Computed values

Calculations on monoclinic Ti₄Co₂CuIn₄ (space group P2/m, monoclinic) with r²SCAN yield an E_form of -0.24 eV per atom. With BLYP, we obtain for hexagonal ScAuIn (space group P-62m, hexagonal) an E_form of -0.58 eV per atom. Calculations on ZrCo₂Ga Heusler alloy with r²SCAN yield a density of electronic states g(E) within roughly 0.2 eV on either side of the Fermi level of 0.353 states/eV per atom, an average Fermi velocity of 4.030 10⁵ m/s, a spin polarization P close to the Fermi level of 76.92 % and a largest atomic spin magnetic moment of 0.807 μB. Calculations on trigonal NbWS₃Se (space group P3m1, trigonal) with rVV10 yield an elastic constant C33 of 60.87 GPa, an elastic constant C44 of 8.01 GPa and a Poisson's ratio (Voigt–Reuss–Hill average) of 0.286. With HLE16, we obtain for monoclinic Ba₂BiTaO₆ (space group C2/m, monoclinic) (+3% (010) biaxial strain) a computed band gap E_g of 2.97 eV. Experimentally, Ba2BiTaO6 (R-3) has a band gap of 3.2 eV (film, 40 nm, optical absorption). With rVV10, we obtain for CO2 (space group P42/mnm) a compression modulus of 10 GPa. Measurements on CO2 (I, Pa-3) find a bulk modulus of 6 GPa (high-pressure phase, zero-pressure value). With SevenNet-0+D3(BJ) (machine-learned potential), we obtain for beta-GaSe (space group P6₃/mmc, hexagonal) (uniaxial [0001] strain of -0.5%) a volume per atom of 24.7 Å³ per atom. Experimentally, unstrained GaSe (P63/mmc) has a volume of 24.13 Å³/atom (diffraction). With rVV10, we obtain for SrMnBi2 (space group I-4m2) a total magnetic moment per atom of 0.00 μ_B/atom. Calculations on hexagonal NaAuS (space group P6₃/mmc, hexagonal) with DFT-LDA (remark: doubtful: the cell is unstable against strain in DFT) yield an elastic constant C11 of 118.0 GPa, an elastic constant C12 of 131.2 GPa, an elastic constant C13 of 21.18 GPa, an elastic constant C33 of 40.42 GPa and an elastic constant C44 of 11.03 GPa. Calculations on orthorhombic C₃H₂₀N₄Se₁₀ (space group Fmm2, orthorhombic) with B1WC yield a computed lowest direct band-gap energy E_dir of 2.097 eV. With CHGNet 0.3.0 (machine-learned potential), we obtain for CaIrO3-type MgSiO₃ (uniaxial [100] strain of -1.2%) an E(ε) − E(0) of 1.457 meV atom⁻¹ and a stress along the uniaxial loading direction (positive for tension) of -4.669 GPa. Calculations on tetragonal PbCd₄S₃Se₂ (space group I4mm, tetragonal) with r2SCAN-L (remark: doubtful: it includes the strain energy of another functional's geometry) yield an E_form of -0.63 eV per atom. With HSE, we obtain for tetragonal Sc₃Cu₂Hg (space group P4/mmm, tetragonal) a volume per atom of 18.7 Å³ per atom. With GGA-PBEsol, we obtain for cubic Laves phase ZrCr₂ a computed band gap E_g of 0.00 eV. With r²SCAN, we obtain for tetragonal Cd₅OS₄ (space group I-4m2, tetragonal) a harmonic mean of the directional hole effective masses of 0.352 m_0, a polycrystalline shear modulus in the Voigt-Reuss-Hill approximation of 16.31 GPa, a Hill-averaged Young's modulus of 45.27 GPa, an elastic constant C11 of 101.5 GPa and an elastic constant C12 of 48.26 GPa. With r²SCAN, we obtain for Ca2Fe2N3 (space group C2/m) a cell parameter a of 9.825 Å, a lattice constant b of 3.262 Å, a c-axis length of 5.588 Å, a density of 4.514 g/cm3, a mean NN distance of 2.001 Å and a conventional-cell β of 106.2 degrees.